DFT results

[r2SCAN] PaSc₃Ru₃ in No. 160: heat of formation = -0.6 eV per atom
[r²SCAN+rVV10] η-AuSn₄ in No. 68: V/N = 25 Å^3/atom [experimental value: AuSn4 (Aea2): volume = 24.84 Å³/atom (diffraction)]
[r2SCAN] Cu3Al in P4/nmm, (110) surface: surface energy = 1.3 J/m2
[the study of doping limits (r²SCAN+rVV10, against HSE06's band edges)] GeSiSe3 in P21/c: p-type Fermi level limit above Ev = 0.33 eV, E_CBM − E_pin for n-type doping = 0.94 eV
[r2SCAN] Pu2Pt3 in Cmce, (010) surface, slab: large: energy of adsorption of CO (r²SCAN meta-GGA) = -1.516 eV
[r2SCAN] BaCa(CO₃)₂ in No. 11, (012) face: VBM depth below vacuum = 5.8 eV
[an estimate of Ce³⁺'s light (r²SCAN+U ΔSCF and a learned potential's force constants, scaled to measurement)] K₃GdBr₃Cl₃ in No. 146: predicted energy of the 5d–4f luminescence of Ce³⁺ = 3.48 eV
[r²SCAN+U] Nd8Cr7RuO24 in P-1 (remark: 4f levels left out): calculated band gap = 0.6 eV
[r2SCAN] Ca3CdTi8F40 in Cm, (011) surface: surface energy = 0.2 J/m2
[r²SCAN+U] Na2CrO4 in Cmcm: heat of formation = -2.0 eV per atom [experimental value: formation enthalpy = -317.6 kcal/mol (298 K)]
[r2SCAN] Gd₂MgIr₂ in No. 127: heat of formation = -0.6 eV per atom
[r²SCAN+rVV10] CaMg₈Zn₃Te₁₂ in No. 1: shear modulus μ = 13 GPa, E-modulus = 35 GPa
[r²SCAN, at 300 K with vibrations] Zr₃Si in No. 86: r2SCAN volume at 300 K including vibrational effects = 20.83 Å^3/atom
[r²SCAN+U+rVV10] Cu₂VO₃(AsO₄) in No. 2: ρ_calc = 4.36 g cm⁻³, formation energy with respect to competing phases = 22 meV per atom
[the study of adsorption in HSE06+D4 (starting from r²SCAN's structures)] Hf₆PtAl₂ in No. 189, (112̄1) face: HSE06+D4 adsorption energy of oxygen = -3.68 eV
[r²SCAN+U] double perovskite Sr₂NiUO₆: shear modulus μ = 53 GPa, E-modulus = 140 GPa